fluorite thorium dioxide was studied in revTPSS, where its K_0 equals 196 GPa. Experimentally, it has a bulk modulus of 193 GPa (single crystal, 298 K, from ultrasonic single-crystal constants).
rock-salt PbTe [Fm-3m] was studied in PBEsol, Reuss's bound at 300 K, on the crystal relaxed again in that, where its K_0 equals 42 GPa. Experimentally, it has a bulk modulus of 39.8 GPa.
Ta₄AlC₃ [P6₃/mmc] was studied in revTPSS, where its K_0 equals 249 GPa. In experiments on it, the bulk modulus is 260 GPa.
hcp Zn [P63/mmc] was studied in SCAN, Reuss's bound, as under hydrostatic pressure, where its K_0 equals 61 GPa. Experiment gives it a bulk modulus of 59.8 GPa (hcp, isothermal).
Within HSE06+D3, rock-salt terbium nitride is found to have a K_0 of 185 GPa. When it is measured, the bulk modulus is 176 GPa (high-pressure X-ray powder diffraction to 43 GPa).
Within vdW-DF-cx, Reuss's bound, as under hydrostatic pressure, barium manganese fluoride [Cmc2₁] is found to have a K_0 of 50 GPa.
fcc iridium [Fm3̄m] was studied in r2SCANh, where its K_0 equals 396 GPa. Experimentally, Ir (Fm-3m) has a bulk modulus of 355 GPa (fcc, 300 K).
Within revPBE+D3, GdFe3(BO3)4 [R32] (remark: D3 may have made this false) is found to have a K_0 of 155 GPa.
cubanite (CuFe2S3) [Pnma] was studied in LDA (remark: it relaxed far from the starting structure), where its K_0 equals 113 GPa. As measured, CuFe2S3 (Pnma) has a bulk modulus of 55.3 GPa (orthorhombic cubanite, single crystal, 300 K, single-crystal X-ray compression).
Within HSE06+D3, Reuss's bound, as under hydrostatic pressure, sphene (calcium titanium silicate) [C2/c] is found to have a K_0 of 138 GPa. Measurements on CaTiSiO5 (C2/c) find a bulk modulus of 131.4 GPa (titanite A2/a, isothermal, high-pressure A2/a phase, fit to data above 3.6 GPa, K' fixed at 4, high-pressure X-ray diffraction).
rock-salt potassium chloride was studied in vdW-DF2, where its K_0 equals 20 GPa. Experiment gives KCl (Fm-3m) a bulk modulus of 17.35 GPa (295 K, isothermal).
θ-copper dialuminide [I4/mcm] was studied in optB86b-vdW, where its K_0 equals 101 GPa. Measurements on it find a bulk modulus of 113.4 GPa (4.2 K, ultrasonic pulse-echo).
Within MS2, chromium(III) oxychloride [Pmmn] is found to have a K_0 of 31 GPa. As measured, it has a bulk modulus of 29 GPa (orthorhombic FeOCl-type layered ambient phase, single crystal, single-crystal x-ray diffraction in diamond anvil cell).
C15 CaAl₂ was studied in rVV10, where its K_0 equals 58 GPa. Experimentally, it has a bulk modulus of 47 GPa.
Within r2SCAN, B1 potassium bromide is found to have a K_0 of 16 GPa. Measurements on it find a bulk modulus of 14.8 GPa (rocksalt, 293 K).
Within r2SCAN+U, Reuss's bound at 300 K, MgFe2O4 [Imma] is found to have a K_0 of 177 GPa. As measured, MgFe2O4 (alloy, Fd-3m) has a bulk modulus of 176.3 GPa (ultrasonics at 300 MPa).
barium zinc fluoride [Cmc2₁] was studied in vdW-DF3-opt2, Reuss's bound, as under hydrostatic pressure, where its K_0 equals 54 GPa.
rock-salt sodium chloride [Fm3̄m] was studied in r2SCAN, Reuss's bound at 300 K, where its K_0 equals 24 GPa. In experiments on it, the bulk modulus is 24 GPa (300 K).
Within vdW-DF2, B2 thallium chloride is found to have a K_0 of 24 GPa. Experimentally, it has a bulk modulus of 24 GPa (adiabatic).
rutile tin dioxide [P4₂/mnm] was studied in r2SCAN0, where its K_0 equals 233 GPa. Experimentally, it has a bulk modulus of 212.3 GPa (single crystal, 298 K, ultrasonic pulse superposition).
Within PET-OMat, Reuss's bound at 300 K, on a structure that the potential relaxed and DFT didn't, B2 MgAg is found to have a K_0 of 57 GPa. Experimentally, it has a bulk modulus of 66.2 GPa (beta', single crystal, 250 K, from single-crystal elastic constants).
Ti₂AlN MAX phase was studied in HSEsol, where its K_0 equals 184 GPa. Experiment gives it a bulk modulus of 169 GPa (powder, synchrotron X-ray diffraction in a diamond anvil cell to about 50 GPa).
PbAlO(BO₃) [Pnma] was studied in revPBE, Reuss's bound, as under hydrostatic pressure, where its K_0 equals 57 GPa.
Fe₄O₅ [Cmcm] was studied in r2SCAN+U, Reuss's bound at 300 K, where its K_0 equals 179 GPa. In experiments on Fe4O5 (Cmcm), the bulk modulus is 190 GPa (single-crystal and powder X-ray diffraction in neon).
Within r2SCAN0, Reuss's bound, as under hydrostatic pressure, NiSO4·H2O [C2/c] is found to have a K_0 of 64 GPa. In the lab, NiSO4·H2O (C2/c) shows a bulk modulus of 60 GPa (monoclinic kieserite type (alpha), high-pressure crystallography).
pyrite-type nickel disulfide was studied in PBE+U, where its K_0 equals 76 GPa. Measurements on it find a bulk modulus of 109 GPa (vaesite, isothermal, linear P-V fit to 4 GPa, static compression).
delta′-LiAl₃ [Pm3̄m] was studied in optB88-vdW, where its K_0 equals 60 GPa.
rock-salt europium selenide was studied in rVV10, where its K_0 equals 48 GPa. As measured, EuSe (Fm-3m) has a bulk modulus of 48 GPa (cubic).
Within r2SCANh, geversite (platinum diantimonide) is found to have a K_0 of 124 GPa.
lithium hydride [Fm3̄m] was studied in rev-vdW-DF2, where its K_0 equals 36 GPa. Measurements on it find a bulk modulus of 36 GPa (NaCl).
Within r2SCANh, Reuss's bound, as under hydrostatic pressure, reedmergnerite (NaSi₃BO₈) is found to have a K_0 of 71 GPa. Experiment gives it a bulk modulus of 68.7 GPa (triclinic feldspar, B ordered in T1o, high-pressure powder X-ray diffraction).
ulexite (NaCaB₅O₆(OH)₆·5H₂O) was studied in r2SCAN, where its K_0 equals 38 GPa.